DFT results

Compound & Space group & Case & Theory & Remark & Result & observed \\
\hline
MnFePtNi₉ & P4mm & - & PBE & - & total magnetic moment per atom 1.02 Bohr magnetons per atom & - \\
InGaS₂ & R3m & freestanding sheet, 1L nanosheet & PBE+D3(BJ) & - & ΔHf -0.57 eV per atom & - \\
rock salt PbSe & Fm3̄m & - & PBE & - & volume per atom 30.0 Å³ per atom & volume 28.71 Å³/atom (diffraction) \\
wurtzite AlN & P63mc & (10-10) surface, 5.4 Å film & HSEsol & - & ionization energy 6.56 eV & AlN (P63mc): ionisation energy 9.5 eV (air-exposed epitaxial film, unchanged after sputter and anneal, synchrotron ARUPS) \\
HfZrS₄ & C2/m & freestanding sheet, 1L nanosheet & PET-OMAD-S+D3(BJ) (machine-learned potential) & - & cleaving energy 0.67 J m-2 & - \\
Ti2MoSi6 & C222 & (001) surface, 13.0 Å film & PBEsol & - & average nearest-neighbor distance 2.540 Å; distance between the top and bottom atomic planes of the slab 10.89 Å; separation of the closest pair of atoms 2.518 Å & - \\
Ba₂SrTi₃O₉ & Pm & point defect Sc_{Ti} (site 1 of 2), substitution level 1/6 & r2SCAN & - & cell length a 5.672 Å; b-axis length 3.997 Å; unit-cell edge length c 8.974 Å; doped-site bond distance d_avg, averaged over the 6 nearest neighbours 2.099 Å; volume change per atom 1.723 % & - \\
TiTa₂(0001) & P3̄m1 & 8.5 Å slab & vdW-DF2 & - & vacuum work function 3.39 eV & - \\
In₂Ga₂As₃Sb & Cm & - & PBEsol & - & ΔHf -0.19 eV per atom & - \\
2H-MoTe2 & P63/mmc & - & rev-vdW-DF2 & - & volume per atom 25.6 Å³ per atom & volume 24.96 Å³/atom (diffraction) \\
Si-III(1 1 0) & - & H-terminated 7.0 Å slab & PBEsol & - & ionization energy 4.65 eV & - \\
CoAg(112̄0) & P6̄m2 & 5.3 Å slab & PBEsol & - & average nearest-neighbor distance 2.400 Å; distance between the top and bottom atomic planes of the slab 4.256 Å; separation of the closest pair of atoms 2.188 Å & - \\
B3N2P & Cm & (010) surface, 5.3 Å film & PBE & - & average DOS within approximately ±0.2 eV of the Fermi level 0.050 states/eV per atom & - \\
GaAlP₂ & P3m1 & point defect Hg_{Al}, substitution level 1/9 & revPBE+D3 & doubtful: it includes the strain energy of another functional's geometry & energy of substitution 2.34 eV & - \\
Li₆LaYBi₄ & P2/m & point defect Sb_{Bi} (next to 2 La, 7 Li and 1 Y), substitution level 1/8 & PBEsol & - & calculated E_LUMO − E_HOMO 0.000 eV & - \\
W₂MoS₄Se₂ & Cm & - & PBE+D3(BJ) & - & volume per atom 18.1 Å³ per atom & - \\
TiTaCAl(112̄0) & R3m & 6.1 Å slab & PBE & - & vacuum work function 3.54 eV & - \\
Sb2Se2Te & - & neutral Se vacancy (3-fold site) in a sheet, under +1.5% of biaxial strain in its plane, 35-atom cell & PBE & doubtful & E_vac − E_CBM 4.17 eV & - \\
Ti3Sn & Cmcm & (001) surface, 4.7 Å film & PBE & - & average DOS within approximately ±0.2 eV of the Fermi level 1.995 states/eV per atom & - \\
MgZnSe2 & P63mc & neutral Se vacancy (next to 1 Mg and 3 Zn), 32-atom cell & PBE & - & average outward relaxation of the first-neighbor shell around the defect -0.073 Å; greatest distance moved by any host atom 0.926 Å & - \\
InGa5PAs5 & P3m1 & - & PBEsol & - & cell length a 4.024 Å; unit-cell edge length c 19.78 Å & - \\
Al₄As₃P & P4̄3m & - & r2SCAN & - & direction-averaged hole mass mh (harmonic mean) 0.290 m0; G_Hill 46.88 GPa; E_VRH 117.7 GPa; frequency of the highest optical mode at Γ in the computed cell 404.0 cm⁻¹; mixing energy relative to AlAs and AlP in the F4̄3m structure 5.160 meV atom⁻¹; Poisson's ratio from the Hill-averaged bulk and shear moduli 0.255 & - \\
GaAlN2 & Cm & neutral Al vacancy (site 1 of 2), under -3.6% of biaxial strain in the (100) plane ({0001} on the underlying hexagonal axes), 32-atom cell & PBE & doubtful: the moment doesn't fit the electron count, so bands are partly filled on this k-mesh & M_tot per cell 2.5 Bohr magnetons; largest local spin magnetic moment μ_spin 0.485 Bohr magnetons & - \\
InGaAl₂P₄(0 1 0) & Cm & 7.9 Å slab & PBEsol & - & average nearest-neighbor distance 2.359 Å; distance between the top and bottom atomic planes of the slab 6.581 Å; separation of the closest pair of atoms 2.324 Å & - \\
Na₃LiTa₂Nb₂O₁₂ & Cm & - & PBE & - & Li–neighbour distance averaged over the 4 closest atoms 2.092 Å; Na–neighbour distance averaged over the 4 closest atoms 2.302 Å & - \\
ThCo₂Si₂(1 0 0) & I4/mmm & 4.0 Å slab & PBEsol & - & total magnetic moment per atom 0.00 Bohr magnetons per atom & - \\
fcc Co(1 1 0) & - & 5.0 Å slab & r2SCAN & - & total magnetic moment per atom 1.86 Bohr magnetons per atom & - \\
body-centered cubic Ta & - & - & r2SCAN & - & average DOS within approximately ±0.2 eV of the Fermi level 1.268 states/eV per atom; mean Fermi speed 6.104 10⁵ m/s & - \\
Ge3Si3N8 & R-3m & neutral Ge vacancy (4-fold site), 28-atom cell & PBEsol & doubtful & calculated largest gap near EF 1.865 eV & - \\
In3Ga3B2N8 & Cm & - & HSE03 & - & calculated energy gap 1.05 eV & - \\
BaAg₂SnS₄(0 0 1) & I222 & 12.5 Å slab & PBEsol+D3(BJ) & - & ionization energy 5.00 eV & - \\
Pb₂CGe(112̄0) & R3m & 4.0 Å slab & PBEsol & - & calculated minimum vertical band gap 0.505 eV & - \\